DFT results

Mn$_2$Ta Laves phase; r2SCAN; Ta spin magnetic moment m$_s$ 0.01 Bohr magnetons; Mn spin magnetic moment m$_s$ 2.76 Bohr magnetons
o-B$_3$Ni$_4$; PBE0; ΔE$_f$ -0.25 eV atom⁻¹ [measured: formation enthalpy -179.1 kJ/mol (orthorhombic, 298 K)]
NaO$_6$ScSe$_2$ (space group Pnma, No. 62); vdW-DF2; calculated bandgap 3.71 eV [measured: optical gap 5.5 eV (298 K, UV-vis diffuse reflectance)]
rock-salt NaF (space group Fm-3m); r2SCAN; modulus of elasticity in shear (isotropic) 36.5 GPa; isotropic Young's modulus 89.8 GPa; ν$_{iso}$ 0.231; C$_{11}$ 122 GPa; C$_{12}$ 22.2 GPa; C$_{13}$ 22.2 GPa [measured: shear modulus 31.4 GPa (298 K, ultrasonic pulse superposition), Young's modulus 77 GPa (cubic, 293 K, polycrystal average from single-crystal data), Poisson's ratio 0.233 (298 K, adiabatic, Hill average of single-crystal elastic constants, ultrasonic), C11 97 GPa (295 K), C12 24.4 GPa (rock-salt)]
cubic double perovskite Ba$_2$O$_6$TaYb; PBEsol; Yb spin magnetic moment m$_s$ 0.83 Bohr magnetons
CaAl2Si2O7(OH)2·H2O (space group Cmcm); LDA; lattice parameter a 5.745 angstrom; b 8.727 angstrom; unit-cell edge length c 12.985 angstrom [measured: a = 5.854, b = 8.797, c = 13.139 Å (diffraction, on the paper's own axes)]
CaF2-type CoSi$_2$; r²SCAN+D4; volume per atom 12.4 Å³/atom [measured: volume 12.87 Å³/atom (diffraction)]
Mn5Si3-type Si$_3$Y$_5$; RPBE; lattice parameter a 8.511 angstrom; unit-cell edge length c 6.446 angstrom [measured: a = 8.429, c = 6.352 Å (Mn5Si3 type)]